{"formula": "Ti2Ta5", "sg": "I4/mmm", "xc": "r²SCAN", "shear modulus [GPa]": 50, "modulus of elasticity in tension [GPa]": 137}
{"formula": "CuIn3P2Te2", "sg": "P-4m2", "case": "(001) facet", "xc": "r²SCAN", "remark": "may be polar", "γ_surf [J/m2]": 0.88}
{"formula": "Ba3Al3N5", "sg": "P-1", "case": "(10-1) facet", "xc": "r²SCAN", "γ_surf [J/m2]": 0.54}
{"formula": "Ag2MoO4", "sg": "Fd-3m", "measured": "optical gap 3.38 eV (the highest of five samples, the lowest being 3.30 eV, at an unstated temperature, by diffuse reflectance, on a powder)", "xc": "HSE", "theoretical lowest direct bandgap [eV]": 3.60}
{"formula": "V8Rh", "sg": "R-3", "xc": "r²SCAN", "ρ_calc [g cm⁻³]": 7.14, "formation energy ΔEcp relative to the most competing phases [meV per atom]": 2, "cohesive energy per atom [eV atom⁻¹]": 4.95, "N(EF) [per eV per atom]": 1.09}
{"formula": "Ti3PbN", "sg": "Cmcm", "xc": "r²SCAN", "theoretical bandgap [eV]": 0.00}
{"formula": "BeGeSbP", "sg": "Cc", "xc": "r²SCAN", "ρ_calc [g cm⁻³]": 4.62, "formation energy ΔEcp relative to the most competing phases [meV per atom]": 57, "cohesive energy per atom [eV atom⁻¹]": 3.53}
{"formula": "La3HfPd12", "sg": "P4/mmm", "xc": "r²SCAN", "E_form [eV atom⁻¹]": -0.83}
{"formula": "Ca2V3O8", "sg": "C2/m", "xc": "derived from Berry phases for the Born charges (r2SCAN+U)", "largest principal Born effective charge of V [e]": 7.96}
{"formula": "Sc6Ni5", "sg": "Immm", "case": "(100) surface, no spin", "xc": "r²SCAN", "γ_surf [J/m2]": 1.42}
{"formula": "Rb2Te2", "sg": "Pbam", "xc": "HSEsol", "remark": "without LO-TO splitting", "highest optical phonon frequency at Γ [cm⁻¹]": 176}
{"formula": "Ti6ON2", "sg": "Pnnm", "case": "spin-orbit: if heavy", "xc": "phonons alone in r2SCAN, at 300 K", "ρph(300 K) from r2SCAN with any SOC correction [μΩ-cm]": 31.68, "electron MFP at room temperature (r²SCAN, incl. SOC correction if any) [nm]": 6.5}